Calculated properties

Task: estimate the r²SCAN result for LiPtAs [P4/nmm].
Answer: cell volume per atom 16.5 Å³ per atom

Task: estimate the r²SCAN result for BN [Amm2].
Answer: crystallographic density D_x 1.55 g/cm3, E_compound − E_competing phases 99 meV atom⁻¹ and E_coh per atom 6.77 eV atom⁻¹
In experiments on BN (cubic, F-43m), the cohesive energy is 6.5 eV per atom (corrected for zero-point energy). In experiments on BN (phase not stated), the density is 2.25 g/cm³ (ceramic, 0 to 5% porosity).

Task: estimate the HSE result for YF₃ [P3̄m1].
Answer: magnetic moment 0.00 μ_B/atom

Task: estimate the r2SCAN+rVV10 result for CsIO₂ [Amm2].
Answer: crystallographic density D_x 5.15 g/cm3 and E_coh per atom 2.93 eV atom⁻¹

Task: estimate the the Hubbard-I limit (on PBEsol, with multiplets scaled to measurement) result for YbBeGe [P4/nmm].
Answer: f-ion oxidation state (Hubbard-I) 2

Task: estimate the r2SCAN+U result for Cs₃Co₂O₅Br [P3m1].
Answer: magnetic moment 0.00 μ_B/atom

Q: What does r2SCAN+U give for FeNbV₂O₈ [P2/m]?
A: The crystallographic density D_x is 4.96 g/cm3 and the E_compound − E_competing phases is 25 meV atom⁻¹.

Q: What does a fit to the RPA's screening (on r2SCAN's bands) give for ilmenite AgSbO3 [R-3]?
A: The inverse range of the dielectric screening is 1.41 Å⁻¹.

Task: estimate the r2SCAN+rVV10 result for Sr2Mn2SbAs3 [Imm2].
Answer: largest local moment 3.93 μ_B and FM stabilisation energy against the most favourable competing order -449.9 meV per magnetic atom

Q: What does r2SCANh give for Ca₂YH₇ [P3̄m1]?
A: The calculated band gap E_g is 0.00 eV.

Task: estimate the GGA-PBE result for Tl₂AgCrF₆ [Fm3̄m].
Answer: ΔE_f -2.02 eV atom⁻¹

Q: What does r2SCAN+U give for Mn₃ZrF₆ [R3̄m]?
A: The crystallographic density D_x is 2.05 g/cm3 and the E_compound − E_competing phases is 432 meV atom⁻¹.

Task: estimate the r²SCAN result for Sm₆O₈(O₂) [C2/m].
Answer: ΔE_f -3.47 eV atom⁻¹

Q: What does HSE give for TiGeO3 [R-3]?
A: The calculated E_g^dir is 2.41 eV.

Q: What does r²SCAN give for YPtGa₂ [Cmcm]?
A: The crystallographic density D_x is 9.60 g/cm3, the E_coh per atom is 4.89 eV atom⁻¹ and the electronic DOS g(E_F) is 0.35 per eV per atom.

Q: What does r²SCAN give for Sc₆Hg₂B [P3̄m1]?
A: The magnetic moment is 0.08 μ_B/atom.